Q: What does DFT-HSE06 give for tetragonal intermetallic TaMnPd6 (P4/mmm, No. 123) (pressurized to 10 GPa)?
A: The single-crystal elastic constant C13 is 181.8 GPa, the single-crystal elastic constant C33 is 321.8 GPa, the single-crystal elastic constant C44 is 132.3 GPa, the max. atomic spin moment m_s is 4.488 Bohr magnetons, the ν (Hill average) is 0.302 and the polycrystalline longitudinal sound velocity is 5.429 km s⁻¹.

Task: estimate the DFT-PBEsol result for ilmenite-type zinc metatitanate (R-3, No. 148).
Answer: cell length a 5.068 Å, c lattice constant 13.84 Å, mass per unit volume 5.218 g cm⁻³ and mean nearest-neighbour (NN) spacing 1.902 Å
As measured, it has a = 5.08, c = 13.933 Å (ilmenite) and a density of 5.16 g/cm³.

Q: What does PBEsol+DMFT give for trigonal calcium iron lead oxide (Ca3Fe2PbO9) (P-3m1, No. 164)?
A: The maximum PM-phase persistent d-shell moment is 3.185 Bohr magnetons and the maximum instantaneous local moment of a d shell is 3.423 Bohr magnetons.

Q: What does DFT-r2SCAN give for MnV5Cr2 (I4/mmm) (remark: doubtful: a missing or small moment may come from starting with too little spin, or none)?
A: The incompressibility is 229 GPa.

Q: What does DFT-PBEsol give for monoclinic ordered Cd0.75Zn0.25Te (C2/m, No. 12)?
A: The cell volume per atom is 25.9 Å³ per atom.

Q: What does DFT-PBE give for orthorhombic intermetallic Nb3V2Ga4Sn2 (Pmmn, No. 59)?
A: The magnetic moment per atom is 0.00 μB/atom.

Q: What does DFT-r2SCAN give for Ta5Nb (P-3m1) (-0.75% uniaxial strain along [0001])?
A: The cell length a is 4.695 Å, the c lattice constant is 5.672 Å, the mass per unit volume is 15.30 g cm⁻³, the mean nearest-neighbour (NN) spacing is 2.827 Å, the shortest Nb–neighbor distance in the first coordination shell is 2.836 Å and the longest Nb bond length in the first coordination shell is 2.861 Å.

Task: estimate the HSE06+D3(BJ) result for AgS2TaO7 (Cmcm) (+0.8% biaxial strain in the (100) plane).
Answer: calculated E_g^dir 3.623 eV

Q: What does PET-OMAD-S (machine-learned potential) give for orthorhombic titanium molybdenum germanide (TiMoGe) (Pnma, No. 62) (pressurized to 7.5 GPa)?
A: The cell volume per atom is 14.9 Å³ per atom.

Q: What does DFT-HSE06 give for SrPtCuGa2 (P4/nmm) (+1.5% biaxial strain in the (001) plane, other dimensions held)?
A: The calculated band gap is 0.00 eV.

Task: estimate the DFT-PBEsol result for CdAuF5 (P-1) (-0.75% biaxial strain in the (001) plane).
Answer: cell volume per atom 16.4 Å³ per atom

Task: estimate the r2SCAN+rVV10 result for rhombohedral tin telluride (Sn2Te3) (R-3m, No. 166) (under biaxial strain of +2.4% in the (0001) plane) (remark: doubtful).
Answer: strain energy E_s 6.090 meV per atom

Task: estimate the SevenNet-0 (machine-learned potential) result for monoclinic Ag2Cr2O7 (silver bichromate) (C2/m, No. 12).
Answer: cell volume per atom 16.0 Å³ per atom
Measurements on Ag2Cr2O7 (P-1) find a volume of 13.74 Å³/atom (diffraction).

Q: What does DFT-HSE06 give for monoclinic ordered Cd0.6Zn0.4Te0.8Se0.2 (Cm, No. 8)?
A: The calculated band gap is 1.51 eV.

Task: estimate the PET-OMAD-S (machine-learned potential) result for monoclinic intermetallic Ru3Pt2Ag (Cm, No. 8) (under biaxial strain of -1% in the (001) plane).
Answer: strain energy E_s 4.358 meV per atom and mean biaxial stress (tension positive) -5.000 GPa

Q: What does DFT-HSE06 give for orthorhombic K2CdSiTe4 (Fmm2, No. 42) (under biaxial strain of +1.5% in the (010) plane) (remark: doubtful)?
A: The electron band mass is 0.63 m_e.

Task: estimate the DFT-PBEsol result for MnPtSe4 (C2/m) (remark: doubtful: it includes the strain energy of another functional's geometry).
Answer: formation energy -0.37 eV/atom

Q: What does r2SCAN-L give for cubic copper chromium selenide (CuCr5Se8) (F-43m, No. 216) (under biaxial strain of -2.4% in the (001) plane)?
A: The magnetic moment per atom is 1.07 μB/atom.

Q: What does DFT-PBEsol give for cubic UAs (uranium monoarsenide) (Fm-3m, No. 225)?
A: The DOS near E_F (about ±0.2 eV) is 2.972 states/eV per atom, the Fermi velocity averaged over the Fermi surface is 1.223 10⁵ m/s, the near-E_F spin polarization is 71.11 %, the G_H is 36.74 GPa, the E_VRH is 98.04 GPa and the max. atomic spin moment m_s is 1.843 Bohr magnetons.
Measurements on it find an ordered moment of 1.89 μB (for U).

Q: What does DFT-PBEsol give for CuAg7 (I4/mmm)?
A: The formation energy is 0.05 eV/atom.

Task: estimate the TASK result for tetragonal Mg3BN3 (magnesium boronitride) (P4/mmm, No. 123) (under biaxial strain of -1% in the (001) plane).
Answer: threshold energy for strong absorption (10 per micrometer) 4.513 eV, R(589 nm) 12.22 %, n(589 nm) 2.068, k (589 nm) 0.104, n(193 nm) 2.187 and k (193 nm) 0.359

Q: What does DFT-PBEsol give for orthorhombic intermetallic MoCoPt2 (Pmm2, No. 25) (90° magnetic spiral)?
A: The calculated band gap is 0.00 eV.

Q: What does TM give for Mo2TiTe6 (C2/m)?
A: The DOS near E_F (about ±0.2 eV) is 0.402 states/eV per atom.

Q: What does DFT-PBEsol give for orthorhombic hafnium titanium vanadium oxide (Hf2TiVO8) (Pmm2, No. 25)?
A: The DOS near E_F (about ±0.4 eV) is 0.248 states/eV per atom, the near-E_F spin polarization is 83.38 % and the max. atomic spin moment m_s is 0.918 Bohr magnetons.

Task: estimate the GW (G0W0 from PBE) result for HfSnO4 (Pm) (remark: doubtful: the cells may differ in a second way, such as a distortion that only some of them made, so their differences needn't come from the stated change).
Answer: calculated band gap 3.37 eV

Task: estimate the DFT-r2SCAN result for orthorhombic lithium cobalt carbide (Li3CoC4) (Immm, No. 71).
Answer: incompressibility 72 GPa

Task: estimate the HSEsol result for TiGa7 (Fm-3m) (+0.5% biaxial strain in the (001) plane).
Answer: calculated band gap 0.00 eV

Q: What does GW (G0W0 from r2SCAN) give for monoclinic ordered Ag2GeS2Te0.5Se0.5 (Cm, No. 8) (under biaxial strain of -2% in the (001) plane)?
A: The calculated E_g^dir is 1.350 eV.

Q: What does DFT (LDA) give for Sb4Se2S3 (C2/c)?
A: The cell volume per atom is 27.3 Å³ per atom.

Task: estimate the r2SCAN+D4 result for hexagonal CsCdCO3F (P-6m2, No. 187).
Answer: cell volume per atom 15.7 Å³ per atom

Task: estimate the HSE06+D3 result for AgH4WNSe4 (I-4) (on the lattice of AgH4WNS4).
Answer: mean nearest-neighbour (NN) spacing 1.760 Å and Se-site bond distance averaged over the first neighbor shell 2.325 Å

Task: estimate the r2SCAN-L result for monoclinic Ta2MoS5Se (Cm, No. 8).
Answer: DOS near E_F (about ±0.2 eV) 0.626 states/eV per atom